| Formula | Space group | Case | Theory | Result | observed |
|---|---|---|---|---|---|
| Mg2C | Fm-3m | -2.4% uniaxial strain along [001] | PET-MAD-S 1.6+D3(BJ) (machine-learned potential) | volume 12.8 Å³/atom | - |
| Mg2Pb | Fm-3m | - | MACE-MPA-0 (machine-learned potential) | volume 27.5 Å³/atom | volume = 26.38 Å³/atom (293 K, diffraction) |
| ordered Sn₀.₇₅Ge₀.₂₅O | #8 | at p = 4 GPa | rev-vdW-DF2 | calculated band gap 1.13 eV | - |
| As1 Ga1 In1 Sb1 | #25 | - | PBEsol | volume 28.4 Å³/atom | - |
| InB2P3 | Imm2 | - | PBEsol | energy of formation -0.11 eV/atom | - |
| platinum monogermanide (PtGe) | #216 | using the SnGe cell parameters | revPBE | density of states within about 0.2 eV of the Fermi level 0.634 states/eV per atom; mean Fermi velocity 6.050 10⁵ m/s | - |
| NiV2O6 | P-1 | - | HSE06 | largest spin moment on one atom 1.645 μB | - |
| Al3 Ni1 Ru1 | #107 | biaxially strained by +2% in the (110) plane | PBE | strain normal to the (110) plane -1.270 % | - |